Computed values

formula  space group  system  method  remark  result  measured
Ge6S5Se  P-3m1, #164  -  DFT (PBEsol)  -  compression modulus 71 GPa  -
NiAs-type AlAs  P63/mmc, #194  uniaxial [0001] strain of +1%  SCAN  -  density of states within about 0.2 eV of the Fermi energy 0.173 states/eV per atom; average Fermi velocity 7.065 10⁵ m/s; energy difference ΔE with respect to the unstrained lattice 1.010 meV per atom; uniaxial stress σ (positive in tension) 1.369 GPa  -
Cd2MgS2Te  P3m1, #156  -  PET-OMat-S (machine-learned potential)  without LO-TO splitting  highest phonon wavenumber at q = 0 (without LO–TO splitting) 286 cm^-1  -
WMo3S6Te2  P3m1, #156  biaxially strained by +1.2% in the (0001) plane  rVV10  -  lowest zone-center optical phonon frequency (negative if imaginary) 16.41 cm^-1  -
VSe  P63/mmc, #194  uniaxial [0001] strain of -1%  HSE06 hybrid DFT  not the ground state  volume per atom 19.3 Å^3/atom  unstrained VSe (P63/mmc): volume = 16.59 Å³/atom (diffraction)
Y6BiO12  R-3, #148  biaxially strained by -3% in the (11-20) plane  r2SCAN meta-GGA  -  cell length c 9.061 Å; crystallographic density D_x 6.054 g/cm³; mean nearest-neighbor separation 2.164 Å; shortest center-to-vertex distance in the O coordination polyhedron 2.061 Å; longest O–neighbour distance in the first coordination sphere 2.356 Å; lattice strain perpendicular to the (11-20) planes 2.849 %  -
TaW2N3  Cm, #8  -  r2SCAN+D3(BJ)  -  ΔH_f -0.61 eV per atom  -
InGa3P2As2  P3m1, #156  at a pressure of 4 GPa  DFT (PBEsol)  without LO-TO splitting  highest phonon wavenumber at q = 0 (without LO–TO splitting) 385 cm^-1  -
RbKCaH4  I4mm, #107  +3.6% shear deformation between [001] and [100]  BEEF-vdW  -  energy difference ΔE with respect to the unstrained lattice 1.034 meV per atom; shear stress component 0.433 GPa  -
NiAuBi3  P21/m, #11  -  PBEsol+SOC  -  density of states within about 0.2 eV of the Fermi energy 0.462 states/eV per atom  -
LaPdZn2Al  Imm2, #44  -  r2SCAN meta-GGA  -  ΔH_f -0.58 eV per atom  -
Al4PBiSb2  P-4m2, #115  -  PET-OMat-S (machine-learned potential)  -  compression modulus 51 GPa  -
Ga3AlPAs3  Pmm2, #25  -  mBEEF  doubtful: the cell may not be fully relaxed  volume per atom 22.3 Å^3/atom  -
Na2ScO6Cl  R-3, #148  -  r2SCAN meta-GGA  -  volume per atom 10.0 Å^3/atom  -
Rb4AuI2Cl  P2/m, #10  -  MGGAC  doubtful  orientationally averaged effective hole mass (harmonic average) 2.301 m_0  -
TiVGe  I4/mmm, #139  -  DFT (PBEsol)  -  density of states within about 0.2 eV of the Fermi energy 0.571 states/eV per atom; Hill-averaged shear modulus G_H 64.78 GPa; aggregate Young's modulus Y (VRH) 171.6 GPa; direction-averaged Drude plasma frequency 3.803 eV; in-plane Drude plasma frequency 4.012 eV; c-axis Drude plasma frequency 3.348 eV  -
ZnCrF6  R-3, #148  -  mBJ  -  maximum atom-resolved spin moment 1.601 Bohr magnetons  -
V2In3  C2/m, #12  -  HSE06 hybrid DFT  -  ΔH_f 0.10 eV per atom  -
Sn2SbAs5  Fmm2  -  HSE06 hybrid DFT  -  density of states within about 0.4 eV of the Fermi energy 0.322 states/eV per atom; highest zone-center phonon frequency of the computed cell 225.8 cm^-1  -
SrAgSi3  I4mm, #107  -  HSE06 hybrid DFT  doubtful: it includes the strain energy of another functional's geometry  ΔH_f -0.15 eV per atom  -
GaAl3As2Bi2  P3m1, #156  -  HSE06 hybrid DFT  -  ΔH_f -0.21 eV per atom  -
BaCaSi4  I-4m2, #119  -  r2SCAN meta-GGA  -  resistivity ρ at 300 K 39.1 uOhm cm  -
CrSi2  P4/mmm, #123  -  WC  not the ground state  computed band gap 0.00 eV  CrSi2 (C40 hexagonal, P6222): band gap = 0.35 eV (indirect)
BaMg4Ga2Si  P4/mmm, #123  -  DFT-LDA  -  ΔH_f -0.30 eV per atom  -